DFT results

With HSE06+BSE, we obtain for zinc-blende beryllium selenide (biaxial ε_∥ = -1.5%, (001) plane) a 589 nm refractive index with excitonic contributions included of 2.645.

With HISS, we obtain for trigonal AgC2N3 [P3121] (+4.5% shear strain between [0001] and [11-20]) a calculated E_g (direct) of 5.175 eV.

Calculations on trigonal TaMoInC [P-3m1] with DFT-r2SCAN yield a phonon-limited basal-plane resistivity at 300 K of 30.94 μΩ cm, a phonon-limited resistivity along the c axis at 300 K of 259.7 μΩ cm, an EPC constant λ of 0.815 and an electron mean free path (EMFP) at 300 K of 3.547 nm.

As measured, SrC2 (I4/mmm) has a volume of 19.09 Å³/atom (diffraction). Calculations on monoclinic strontium dicarbide (SrC2) [C2/m] with PET-MAD-S 1.6+D3(BJ) (machine-learned potential) yield an atomic volume of 19.1 Å3/atom.